First-principles data

crystal	symmetry	case	method	remark	result	expt.
C4H12CuN2O4	P21/c	at 0.5 GPa	PBEsol+U+SOC	doubtful	m_e* 4.92 mₑ	-
HgGaSe2	I4/mcm	at p = 2 GPa	optB88-vdW	-	D(E) averaged from about 0.2 eV below to about 0.2 eV above E_F 0.396 states/eV per atom	-
CsKTl2Se4	I422	ordered, space group I422, 100% unlike pairs	PET-MAD-S 1.6+D3(BJ) (machine-learned potential)	-	V/N 31.6 Å3/atom	-
silicon diselenide	P21/c	-1% axial strain in the [010] direction	MACE-MPA-0 (machine-learned potential)	-	E(ε) − E(0) 0.165 meV/atom; uniaxial stress (tension positive) -0.188 GPa	-
Pb3Si13	R3m	+3% uniaxial strain along [0001]	PBEsol	-	calculated band gap E_g 0.00 eV	-
Ta3NbW2Pt2	Pmm2	-	PBEsol	-	V/N 16.5 Å3/atom	-
LiYBr4	P2/m	+2% axial strain in the [010] direction	HSE06+D3	-	V/N 30.6 Å3/atom	-
Ca2SiS4	P21/m	-	vdW-DF-C09	-	m_e* 0.63 mₑ	-
NbCo4Ti5	P4/mmm	-	TPSS	-	D(E) averaged from about 0.2 eV below to about 0.2 eV above E_F 0.780 states/eV per atom; degree of spin polarisation around E_F 35.37 %; maximum local spin moment 1.133 Bohr magnetons	-
PbGe3C2	P3m1	-2.25% biaxial strain parallel to (11-20)	M06-SX	-	calculated band gap E_g 0.00 eV	-
KSbI4	C2/m	-0.75% biaxial strain parallel to (100)	evGW0@r2SCAN	-	calculated direct gap E_g,dir 3.008 eV	-
Fe2PtNi3	P4/mmm	-	PBEsol	-	lowest Γ-point phonon frequency excluding acoustic modes (imaginary reported as negative) 84.89 cm^-1	-
Pd3Si4	C2/m	+1% biaxial strain parallel to (100)	SevenNet-0 (machine-learned potential)	-	E(ε) − E(0) 1.062 meV/atom; mean biaxial stress (tension positive) 1.033 GPa	-
CaPd4O8	R-3m	-	LDA	doubtful: it includes the strain energy of another functional's geometry	formation energy -1.08 eV atom⁻¹	-
InGa7Se5S3	P3m1	-3% biaxial strain in the (0001) plane	r2SCAN+D3(BJ)	-	reciprocal of the direction-averaged inverse hole effective mass 0.484 mₑ; E(ε) − E(0) 18.58 meV/atom; mean biaxial stress (tension positive) -4.293 GPa	-
FeNiSb	P-62m	-	HSE06	not the ground state	D(E) averaged from about 0.2 eV below to about 0.2 eV above E_F 0.205 states/eV per atom; degree of spin polarisation around E_F 47.88 %; maximum local spin moment 3.150 Bohr magnetons	-
InAl7P2As6	Pm	-	PBEsol	-	reciprocal of the direction-averaged inverse hole effective mass 0.257 mₑ	-
SrPb2SnTe4	P4/mmm	-	PBEsol	-	m_e* 0.13 mₑ	-
URh2Sn2	I4/mmm	-	PBEsol	not the ground state	formation energy -0.14 eV atom⁻¹	-
Gd3Ni6Ge2	Im-3m	-	PBE+U	-	V/N 16.0 Å3/atom	-
In4AlP4Sb	Imm2	at p = 4 GPa	r2SCAN	-	median of the optical transition energies 4.480 eV	-
ZrTiCu	P4/nmm	-	PBEsol	-	D(E) averaged from about 0.2 eV below to about 0.2 eV above E_F 0.674 states/eV per atom	-
YPo	Fm-3m	-	r2SCAN	-	V/N 31.8 Å3/atom	volume = 30.53 Å³/atom (diffraction)
Ga2Sb4N3P3	P3m1	-	PBEsol	-	formation energy 0.25 eV atom⁻¹	-